Mg4IrCu [I422], 2.5 GPa; vdW-DF3-opt2; density of states within about 0.2 eV of the Fermi level 0.230 states/eV per atom
MgZn3Te4 [P-43m], +3% biaxial strain parallel to (110), zero out-of-plane strain; TASK; computed band gap 2.37 eV; vs expt.: unstrained MgZn3Te4 (alloy, F-43m): band gap = 2.4 eV (UV-vis-NIR transmittance)
β-zirconium monosilicide, +3% biaxial strain parallel to (010), zero out-of-plane strain; HSE (remark: doubtful); mean Fermi velocity 4.773 10⁵ m/s
YBO3 (yttrium borate) [Pnma]; HSE06+BSE; refractive index at 589 nm with excitons 2.028
WAuNi2 [I-4m2]; r²SCAN; volume 13.3 Å³/atom
Ge2N2O [Cmc21], -0.8% biaxial strain in the (001) plane; r²SCAN; energy relative to the unstrained cell 1.129 meV/atom; mean in-plane stress, positive in tension -1.643 GPa
Li2CaOTe [P4/mmm]; SevenNet-l3i5 (machine-learned potential); energy of formation -1.70 eV/atom
MgMn2Zn4O7 [R3m]; GGA-PBEsol (remark: not the ground state); energy of formation -1.54 eV/atom